First-principles data

Calculations on IrIn2 in Fm-3m with r2SCAN yield a magnetic moment of 0.00 μB/atom. With PBEsol, we obtain for orthorhombic V-In-Sn compound V9InSn2 in Cmcm a shear modulus of 62 GPa and a Young's modulus of 165 GPa. With r2SCAN, we obtain for orthorhombic yttrium copper telluride (Y3CuTe5) in Pbam a magnetic moment of 0.00 μB/atom. Calculations on triclinic GeMnO6Ti2 in P-1 with r2SCAN+U yield a density of 4.55 g/cm³ and an energy above competing phases of 41 meV/atom. With HSE06, we obtain for cubic potassium barium antimonide (KBaSb) in F-43m a theoretical band gap of 1.77 eV. Calculations on tetragonal Gd-Ti-Fe compound GdTi4Fe5 in P4/mmm (double counting: fixed, bands: r2scan, kelvin: 600) with r2SCAN+DMFT at 600 K with a fixed double counting yield a magnetic ions' share of the states at the poorer edge of the gap by DMFT, taken as 0 if there is no gap or a wide band sets it of 0.00 %. With r2SCAN+U, we obtain for monoclinic potassium iron oxide (K2Fe2O3) in P21/c a volume of 15.3 Å³/atom. With PBEsol, we obtain for Nb4Fe7Sn in P-3m1 a formation energy of -0.13 eV/atom. With r2SCAN+rVV10, we obtain for the (111) surface of CaY2S4 in P2/m an ionization potential of 5.63 eV. With r2SCAN, we obtain for monoclinic magnesium palladium fluoride (MgPdF5) in Cm a density of 3.81 g/cm³ and a cohesive energy of 3.84 eV/atom. Calculations on Ca3La2N4 in C2/c with r2SCAN yield a density of 4.41 g/cm³, an energy above competing phases of 65 meV/atom and a cohesive energy of 4.84 eV/atom. With r2SCAN, we obtain for monoclinic gallium boride (Ga2B) in P2/m a density of 5.28 g/cm³, an energy above competing phases of 72 meV/atom, a cohesive energy of 3.88 eV/atom and a states at Fermi level of 0.11 per eV per atom. Calculations on tetragonal copper fluoride (CuF2) in I41/amd with r2SCAN yield a largest atomic moment of 0.72 μB, a magnetisation of 0.00 T and a lead of parallel spins over the best other order of -59.9 meV per magnetic atom. As measured, CuF2 (monoclinic distorted rutile, P21/c) has an ordered moment of 0.75 μB (for Cu, neutron powder diffraction). Calculations on Y2Ti3Ni in R-3m with r2SCAN yield a density of 5.21 g/cm³, an energy above competing phases of 226 meV/atom, a cohesive energy of 4.42 eV/atom and a states at Fermi level of 1.24 per eV per atom. With G0W0 with the Bethe-Salpeter equation (from r2SCAN), we obtain for monoclinic B2MgO4 in C2/c an energy of the lowest direct exciton by G0W0 and the Bethe-Salpeter equation of 9.93 eV and a theoretical binding energy of the exciton that the optical gap counts of 0.80 eV. With r2SCAN, we obtain for tetragonal La-Nb-Ag compound La2NbAg in P4/nmm a formation energy of -0.07 eV/atom. Calculations on orthorhombic Cr2GeNiO6 in Pnma with r2SCAN+U yield a formation energy of -1.92 eV/atom. With r2SCAN, we obtain for Fe2Ga4Al in P4/mbm a volume of 14.5 Å³/atom. With r2SCAN, we obtain for monoclinic lithium yttrium telluride (LiYTe2) in P2/m a formation energy of -1.52 eV/atom. With r2SCAN+rVV10, we obtain for the (114) surface plane of tetragonal yttrium magnesium sulfide (Y2MgS4) in I-4m2 a surface energy of 0.85 J/m2. With r2SCAN+rVV10, we obtain for triclinic GePt3Se5 in P-1 a formation energy of -0.42 eV/atom. With r2SCAN, we obtain for tetragonal strontium hydride (SrH2) in P4/nmm a magnetic moment of 0.00 μB/atom. Calculations on rhombohedral AgAsSe2 in R-3m with r2SCAN yield a bulk modulus of 72 GPa. With r2SCAN+U, we obtain for orthorhombic strontium copper oxide (SrCu3O4) in Pmmm a volume of 11.9 Å³/atom.